Simulation summary

At the hybrid DFT (HSE06) level, BaCO3 (Ama2) shows a calculated largest eigenvalue gap in the neighborhood of the Fermi level of 5.944 eV and a calculated electronic gap between occupied and empty levels of 5.944 eV.

According to hybrid DFT (HSE06), orthorhombic AgLaSrS2Te (Cmcm, No. 63) has a calculated largest eigenvalue gap in the neighborhood of the Fermi level of 1.796 eV and a calculated electronic gap between occupied and empty levels of 1.796 eV.

According to hybrid DFT (HSE06), a neutral yttrium antisite on the scandium site in tetragonal ScYAs2O8 (I-4m2, No. 119) (48-atom cell) has a calculated largest eigenvalue gap in the neighborhood of the Fermi level of 6.152 eV and a calculated electronic gap between occupied and empty levels of 6.152 eV.

According to hybrid DFT (HSE06), a 2D slab of BiSbSeTe2 has a calculated largest eigenvalue gap in the neighborhood of the Fermi level of 1.190 eV and a calculated electronic gap between occupied and empty levels of 1.190 eV.

According to DFT (LDA), monoclinic Bi3ScS6 (P21/m, No. 11) has a calculated largest eigenvalue gap in the neighborhood of the Fermi level of 0.845 eV and a calculated electronic gap between occupied and empty levels of 0.845 eV.

At the HISS level, Pb substituting for Sn in SnTe (Pnma) (1 in 16) shows a calculated largest eigenvalue gap in the neighborhood of the Fermi level of 0.758 eV and a calculated electronic gap between occupied and empty levels of 0.758 eV. In experiments on undoped SnTe (Fm-3m), the band gap is 0.18 eV.

At the DD-RSH-CAM level, orthorhombic Zn2PN3 (Cmc21, No. 36) shows a calculated largest eigenvalue gap in the neighborhood of the Fermi level of 4.877 eV and a calculated electronic gap between occupied and empty levels of 4.877 eV. In the lab, it shows an optical gap of 3.7 eV (at an unstated temperature, by diffuse reflectance spectroscopy, on a powder).

According to r2SCAN+D3(BJ)-ATM, S substituting for O (next to 1 Ga and 2 Ta) in GaTaO4 (Cmmm) (1 in 16) has a calculated largest eigenvalue gap in the neighborhood of the Fermi level of 2.038 eV and a calculated electronic gap between occupied and empty levels of 2.038 eV. Experiment gives undoped GaTaO4 (P2/c) a band gap of 4.61 eV (powder, diffuse reflectance).

According to hybrid DFT (HSE06), substitutional selenium on the beryllium site in wurtzite-derived BeSiN2 (25% Se) has a calculated largest eigenvalue gap in the neighborhood of the Fermi level of 2.536 eV and a calculated electronic gap between occupied and empty levels of 2.536 eV.

According to hybrid DFT (HSE06), monoclinic ZnYGeN3 (Cc, No. 9) has a calculated largest eigenvalue gap in the neighborhood of the Fermi level of 3.593 eV and a calculated electronic gap between occupied and empty levels of 3.593 eV.

According to r2SCAN+D3(BJ), a neutral vacant potassium site (site 3 of 3) in monoclinic ordered Rb0.5K1.5AgSb (Pm, No. 6) (32-atom cell) has a calculated largest eigenvalue gap in the neighborhood of the Fermi level of 1.361 eV and a calculated electronic gap between occupied and empty levels of 0.000 eV.

At the hybrid DFT (HSE06) level, rhombohedral Ga6InAs7 (R3m, No. 160) shows a calculated largest eigenvalue gap in the neighborhood of the Fermi level of 0.887 eV and a calculated electronic gap between occupied and empty levels of 0.887 eV.

According to hybrid DFT (HSE06), a neutral sulfur antisite on the lead site (next to 5 S and 1 Se) in rhombohedral Pb7S6Se (R-3, No. 148) (28-atom cell) has a calculated largest eigenvalue gap in the neighborhood of the Fermi level of 0.886 eV and a calculated electronic gap between occupied and empty levels of 0.886 eV.

At the DFT (r2SCAN) level, substitutional tin on the zirconium site in ferroelectric orthorhombic ZrO2 (1 in 8) shows a calculated largest eigenvalue gap in the neighborhood of the Fermi level of 4.274 eV and a calculated electronic gap between occupied and empty levels of 4.274 eV. Experimentally, undoped ZrO2 (phase not stated) has a band gap of 5.83 eV.

At the hybrid DFT (HSE06) level, a neutral Ga vacancy in InGa2AlAs4 (Amm2) (64-atom cell) shows a calculated largest eigenvalue gap in the neighborhood of the Fermi level of 0.975 eV and a calculated electronic gap between occupied and empty levels of 0.000 eV.

At the AM05 level, a neutral vacant selenium site (next to 4 Cd) in monoclinic ordered Cd0.8Hg0.2S0.4Se0.6 (Cm, No. 8) (30-atom cell) shows a calculated largest eigenvalue gap in the neighborhood of the Fermi level of 0.520 eV and a calculated electronic gap between occupied and empty levels of 0.520 eV.

At the DD-r2SCANH level, a neutral H interstitial in CuAsO4 (I-4) (24-atom cell) shows a calculated largest eigenvalue gap in the neighborhood of the Fermi level of 2.177 eV, a calculated electronic gap between occupied and empty levels of 2.177 eV, a M_tot per cell of 1 μB and a largest atomic spin magnetic moment of 0.774 μB.

At the DFT (LDA) level, substitutional titanium on the cadmium site in wurtzite CdSe (5.56% Ti) (remark: doubtful: the moment doesn't fit the electron count, so bands are partly filled on this k-mesh) shows a calculated largest eigenvalue gap in the neighborhood of the Fermi level of 0.520 eV and a calculated electronic gap between occupied and empty levels of 0.000 eV. In experiments on undoped CdSe (hexagonal, P63mc), the band gap is 1.7 eV.

At the DD-r2SCANH level, hexagonal LaBr3 shows a calculated largest eigenvalue gap in the neighborhood of the Fermi level of 5.627 eV and a calculated electronic gap between occupied and empty levels of 5.627 eV. Experiment gives it a band gap of 5.9 eV.

At the DSH level, Cu2CdGeS2Te2 (C2) shows a calculated largest eigenvalue gap in the neighborhood of the Fermi level of 1.324 eV and a calculated electronic gap between occupied and empty levels of 1.324 eV.

At the hybrid DFT (HSE06) level, rhombohedral ordered Hg0.25Zn0.75Se0.5Te0.5 (R3m, No. 160) (remark: doubtful) shows a calculated largest eigenvalue gap in the neighborhood of the Fermi level of 0.505 eV.

At the hybrid DFT (HSE06) level, monoclinic Cd2BeMgTe4 (Cm, No. 8) shows a calculated largest eigenvalue gap in the neighborhood of the Fermi level of 2.261 eV and a calculated electronic gap between occupied and empty levels of 2.261 eV.

According to HISS, monoclinic SnPb3S3Se (Cm, No. 8) has a calculated largest eigenvalue gap in the neighborhood of the Fermi level of 0.437 eV and a calculated electronic gap between occupied and empty levels of 0.437 eV.

At the DFT (r2SCAN) level, substitutional arsenic on the antimony site in rhombohedral BiCa2SbO6 (R-3, No. 148) (1 in 4) shows a calculated largest eigenvalue gap in the neighborhood of the Fermi level of 2.603 eV and a calculated electronic gap between occupied and empty levels of 2.603 eV.